Calculated properties

Task: estimate the r2SCAN+rVV10 result for LiZr2Ni3Bi3 (space group Imm2).
Answer: average volume per atom 19.5 A^3/atom

Q: What does r2SCAN+rVV10 give for triclinic NbO3CN (space group P1, triclinic)?
A: The average volume per atom is 14.7 A^3/atom.

As measured, Re2U (P63/mmc) has a volume of 18.24 Å³/atom (diffraction).
Q: What does r2SCAN meta-GGA give for hexagonal Re2U?
A: The average volume per atom is 18.1 A^3/atom.

Task: estimate the r2SCAN+rVV10 result for NaSnSbTe3 (space group P3m1).
Answer: average volume per atom 31.5 A^3/atom

Q: What does r2SCAN meta-GGA give for orthorhombic In5Ti3 (space group Cmmm, orthorhombic)?
A: The average volume per atom is 20.4 A^3/atom.

In the lab, Fe4N (P-43m) shows a volume of 10.89 Å³/atom (diffraction).
Q: What does GGA-PBE give for γ′-Fe4N (space group Pm-3m)?
A: The average volume per atom is 10.9 A^3/atom.

Task: estimate the rev-vdW-DF2 result for orthorhombic InSr2N (space group Cmcm, orthorhombic).
Answer: average volume per atom 25.7 A^3/atom

Q: What does r2SCAN+rVV10 give for trigonal PtCs6O2 (space group P-31m, trigonal)?
A: The average volume per atom is 37.4 A^3/atom.

Q: What does r2SCAN meta-GGA give for hexagonal Al2Y3La3 (space group P-6m2, hexagonal)?
A: The average volume per atom is 29.2 A^3/atom.

Q: What does r2SCAN+rVV10 give for trigonal GaBaGeH (space group P3m1, trigonal)?
A: The average volume per atom is 21.0 A^3/atom.

Q: What does r2SCAN meta-GGA give for rhombohedral HgBi2Pb2Se5 (space group R-3m, rhombohedral)?
A: The average volume per atom is 30.6 A^3/atom.

Task: estimate the GGA-PBEsol result for tetragonal GaAuTe2 (space group I-42d, tetragonal).
Answer: average volume per atom 29.5 A^3/atom

Q: What does r2SCAN meta-GGA give for monoclinic TiHfK4O6 (space group Cm, monoclinic)?
A: The average volume per atom is 16.8 A^3/atom.

Q: What does vdW-DF-cx give for orthorhombic AuAgBr2 (space group Pccm, orthorhombic)?
A: The average volume per atom is 26.2 A^3/atom.

Task: estimate the r2SCAN+rVV10 result for tetragonal ThLaN2I (space group I4mm, tetragonal).
Answer: average volume per atom 23.9 A^3/atom

Q: What does r2SCAN meta-GGA give for orthorhombic Pd2HoGe (space group Pnma, orthorhombic)?
A: The average volume per atom is 18.0 A^3/atom.